In experiments on Cu2KSe2 (Fmmm), the volume is 21.91 Å³/atom (diffraction). Within DFT-LDA, tetragonal Cu₂KSe₂ in I4/mmm (compare: unasked) is found to have a volume in LDA of 19.64 Å³ per atom and a formation energy in LDA of -0.546 eV per atom. Fe2B3 in P63/mmc (compare: mixture) was studied in DFT-LDA, where its volume in LDA equals 7.48 Å³ per atom and its formation energy in LDA equals -0.314 eV per atom. Within DFT-LDA, tetragonal CaLi₂F₄ in I4/mmm (compare: mixture) is found to have a volume in LDA of 9.78 Å³ per atom and a formation energy in LDA of -3.597 eV per atom. As measured, InCu2Y (Fm-3m) has a volume of 17.98 Å³/atom (diffraction). Within DFT-LDA, hexagonal InCu₂Y in P6₃/mmc (compare: mixture) is found to have a volume in LDA of 17.41 Å³ per atom and a formation energy in LDA of -0.361 eV per atom. monoclinic ordered CsSn₀.₅Ge₀.₅Br₃ in P2₁/m (compare: mixture) was studied in DFT-LDA, where its volume in LDA equals 33.67 Å³ per atom and its formation energy in LDA equals -1.147 eV per atom. tetragonal Be₂TaB₂ in I4/mmm (compare: mixture) was studied in DFT-LDA, where its volume in LDA equals 8.29 Å³ per atom and its formation energy in LDA equals -0.439 eV per atom. tetragonal Sn₂Li in P4/mmm (compare: mixture) was studied in DFT-LDA, where its volume in LDA equals 21.65 Å³ per atom and its formation energy in LDA equals -0.261 eV per atom. tetragonal AlNa₂Si in P4/nmm (compare: mixture) was studied in DFT-LDA, where its volume in LDA equals 23.35 Å³ per atom and its formation energy in LDA equals -0.060 eV per atom.